Computed values

| crystal | symmetry | system | functional | result | expt. |
|---|---|---|---|---|---|
| half-Heusler TiPtGe | F-43m | - | HSEsol, of the electrons alone, at long wavelengths | Δn 0.000; optical index n 3.957 | - |
| K2NaTlO3 | P21/c, monoclinic | - | r²SCAN with the gap of HSE06, with independent particles | film extinction coefficient at 365 nm 0.39; thin-film refractive index (n) at λ = 365 nm 2.12 | - |
| Sc3Ga3Al | C2/m | - | DFT (r2SCAN) | maximum atomic magnetic moment μ_max 0.18 μB; saturation magnetic polarisation Js 0.00 T; absolute spin polarisation at the Fermi level 0.00 %; energy advantage of parallel spin alignment over the best alternative arrangement -6 meV per magnetic atom | - |
| CuSb | P63/mmc, hexagonal | - | Ziman's formula (on r²SCAN's electron-phonon coupling, with PBEsol's spin-orbit correction) | r2SCAN phonon-limited temperature coefficient of resistivity α at room temperature with any correction for spin-orbit coupling 0.345 % per K | - |
| Cu2B2TeS3 | C2, monoclinic | - | DFT (r2SCAN) | E_f -0.25 eV/atom | - |
| Ca2CoTaO6 | P21/m, monoclinic | - | r²SCAN+U | E_f -2.85 eV/atom | - |
| MgNiP2O7 | C2 | - | harmonic phonons (r²SCAN+U, with PBEsol+U's Born charges) | lowest q = 0 optical phonon wavenumber at the r2SCAN+U level (negative for an unstable mode) 96 cm^-1; highest Γ-point phonon frequency without LO-TO splitting (r2SCAN+U) 1145 cm^-1; min ωph(q) over cell-doubling q (r2SCAN+U, < 0 if imaginary) 40 cm^-1; r2SCAN+U most negative phonon frequency (0 if no imaginary modes) 0 cm^-1; maximum phonon frequency (r2SCAN+U) 1234 cm^-1; mean phonon wavenumber at the r²SCAN+U level 501 cm^-1 | - |
| MgCdGe2P4 | I-4, tetragonal | - | AMSET (on r²SCAN's bands) | photodiode electron mobility μn 396.4 cm² V⁻¹ s⁻¹; hole drift mobility in the photodiode 221.7 cm² V⁻¹ s⁻¹ | - |
| Hg4BeIn2Te8 | I-4m2, tetragonal | - | r²SCAN+rVV10 | compression modulus 38 GPa | - |
| IrPdB | Fdd2, orthorhombic | - | DFT (r2SCAN) | atomic volume 12.4 Å³/atom | volume 12.26 Å³/atom (diffraction) |
| kesterite Cu2ZnGeTe4 | - | - | r²SCAN+rVV10 | net magnetization 0.00 μB per atom | - |
| wurtzite-stannite Cu2CdSiSe4 | - | - | r²SCANh | E_f -0.53 eV/atom | - |
| BaTe3 | P-421m | - | DFT (r2SCAN) | LTC in the direction of easiest heat flow at room temperature from the phonon Boltzmann equation at the r2SCAN level 0.69 W m⁻¹ K⁻¹ | - |
| CaGe2O3 | Pnma, orthorhombic | start: r²SCAN | G0W0@r²SCAN | minimum direct gap from r²SCAN-based G₀W₀ 4.00 eV; energy difference between the lowest direct and fundamental quasiparticle gaps (G₀W₀, r²SCAN starting point) 0.22 eV | - |
| MgInGaTe4 | I-4, tetragonal | - | r²SCAN+rVV10 | shear modulus μ 16 GPa; elastic modulus 42 GPa | - |
| AgCrSnSe2S2 | Imm2, orthorhombic | - | DFT (r2SCAN) | atomic volume 22.2 Å³/atom | - |
| Mg6GaGe2 | Immm, orthorhombic | - | DFT (PBEsol) | net magnetization 0.00 μB per atom | - |
| ScZr3N4 | R-3m, rhombohedral | spin-orbit: if heavy | phonons alone in r²SCAN, at 300 K | phonon-limited electrical resistivity at room temperature 18.67 μΩ cm; electron λ_mfp (300 K, r2SCAN, any SOC correction applied) 5.3 nm | - |
| Ca2Hf3O8 | C2/m, monoclinic | - | PBE0 | computed minimum direct band gap 6.74 eV; bandgap calculated with spin–orbit coupling (SOC) 6.60 eV; ρ 6.71 g/cm³; formation energy with respect to competing phases 46 meV per atom | - |
| NiSb2O6 | P42/mnm | - | r²SCAN+U | net magnetization 0.00 μB per atom | - |
| ZnSc4N3 | P63/mmc | - | DFT (r2SCAN) | E_f -1.67 eV/atom | - |
| Sm3CuGeS7 | P63, hexagonal | - | r²SCANh | ρ 5.30 g/cm³; formation energy with respect to competing phases -49 meV per atom | density 5.382 g/cm³ (hexagonal, calculated from X-ray cell) |
| perovskite CaRhO3 | Pnma | - | DFT (r2SCAN) | E_f -1.89 eV/atom | - |
| Hf3Sn | P63/mmc, hexagonal | start: r²SCAN | G0W0@r²SCAN | G0W0 electron lifetime at 2 eV 4.1 fs; inelastic mean free path of electrons at 2 eV from one-shot GW 1.7 nm; hot-hole lifetime at 2 eV (G0W0) 3.6 fs; hot-hole inelastic mean free path λh at 2 eV from one-shot GW 1.2 nm; inelastic mean free path of electrons at 5 eV from one-shot GW 0.4 nm | - |
| Th2AsN2 | P-3m1, trigonal | - | rev-vdW-DF2 | ρ 9.17 g/cm³; formation energy with respect to competing phases 38 meV per atom; D(EF) 0.78 per eV per atom | - |
| SrLu2O4 | Pnma, orthorhombic | (001) face | DFT (r2SCAN) | ionization potential 5.05 eV | - |
| PdP4 | P21/c, monoclinic | - | DFT (r2SCAN) | electrical resistivity of a square nanowire 8 nm wide at room temperature (r2SCAN, with any SOC correction) 74.7 μΩ cm; r2SCAN Drude scattering time τ of electrons at room temperature, including any SOC correction 4.7 fs; r2SCAN Ziman electron-phonon resistivity at 77 K, SOC-corrected where applicable 12.53 μΩ cm; plasma frequency (r2SCAN, with any SOC correction) 3.86 eV; r2SCAN phonon-limited temperature coefficient of resistivity α at room temperature with any correction for spin-orbit coupling 0.367 % per K; resistivity along the most resistive direction divided by that along the least resistive (r²SCAN, any spin-orbit correction included) 1.74 | - |
| CaWN3 | C2/m, monoclinic | - | G0W0@r²SCAN (with r²SCAN's spin-orbit coupling added) | computed lowest direct energy gap at the G0W0 level including spin–orbit interaction 1.47 eV; computed Eg,dir − Eg (G0W0+SOC) 0.03 eV | - |
| Hf3PtN | Pnma | (100) surface | DFT (r2SCAN) | electron work function 3.08 eV | - |
| Y2CTe | R-3m, rhombohedral | temperature: 300 | Boltzmann equation in r²SCAN | average frequency-normalised phonon broadening at room temperature at the r2SCAN level 2.4 %; off-diagonal fraction κOD/κL at room temperature (BTE, r2SCAN) 2.00 % | - |
| AgAlTe2 | I-42d | - | r²SCAN+rVV10 | E_f -0.40 eV/atom | - |
| Au3SnAs7 | P21/m | - | DFT (r2SCAN) | net magnetization 0.00 μB per atom | - |